Calculated properties

[MACE-MPA-0 (machine-learned potential)] rhombohedral Na₇SbO₆ in R3: E_form = -1.54 eV/atom
[PBEsol] tetragonal TiMo₂Sb in P4₂/mmc: density of electronic states g(E) within roughly 0.2 eV on either side of the Fermi level = 0.521 states/eV per atom, isotropic shear modulus μ (Hill approximation) = 103.6 GPa, E_Hill = 266.1 GPa, C11 = 395.3 GPa, C12 = 107.7 GPa, C13 = 123.1 GPa
[evGW@r2SCAN] rhombohedral ZnBi₂SnO₆ in R3: theoretical band gap Eg = 4.55 eV
[HISS] triclinic InAu₂AsS₄ in P1, under 4 GPa pressure: theoretical direct gap Eg,dir = 1.678 eV
[optB88-vdW] orthorhombic AgNCO in Cmcm, biaxial ε∥ = -1%, (100) plane: theoretical band gap Eg = 2.05 eV; vs expt.: unstrained AgNCO (Cmcm): optical gap 4.0 eV (optical)
[SevenNet-0 (machine-learned potential)] cubic RbLiSO₄ in F4̄3m: lowest ω_opt(Γ) (< 0 if imaginary) = -89.99 1/cm
[CHGNet 0.3.0 (machine-learned potential)] monoclinic Ba₂AuIn₃ in Cm, biaxial ε∥ = +3%, (001) plane (remark: without LO-TO splitting): highest phonon wavenumber at q = 0 (without LO–TO splitting) = 69 1/cm
[r2SCAN] tetragonal Rh₅Ni in P4/mmm, uniaxial strain ∥ [001]: -1%: lowest ω_opt(Γ) (< 0 if imaginary) = 101.0 1/cm
[optB88-vdW] orthorhombic Rb₂AsPSe₆ in Imm2: atomic volume = 31.8 Å^3/atom
[PBEsol] orthorhombic Rb₂NaAgTiTe₄ in C222: E_form = -0.78 eV/atom
[r2SCAN-L] trigonal NbSnSeTe₃ in P3m1 (remark: doubtful: it includes the strain energy of another functional's geometry): E_form = -0.28 eV/atom
[r2SCAN-L] trigonal AgCu₃Ga₂ in P3m1: atomic volume = 14.3 Å^3/atom
[r2SCAN] tetragonal CuPt₃ in P4/mmm: ρ = 18.73 g/cm^3, ⟨dNN⟩ = 2.668 Å, cell parameter a = 2.747 Å, c = 7.622 Å, mean Cu-site bond distance (CN = 12) = 2.677 Å
[LDA] tetragonal YZn₂Ge in P4/mmm, biaxial ε∥ = +1.6%, (001) plane: lowest ω_opt(Γ) (< 0 if imaginary) = 79.20 1/cm
[HISS] tetragonal Si₅C₃Ge₂ in I4̄m2: atomic volume = 13.7 Å^3/atom
[PET-OMat-S (machine-learned potential)] AuCu2Zn in I-4m2 (remark: without LO-TO splitting): highest phonon wavenumber at q = 0 (without LO–TO splitting) = 188 1/cm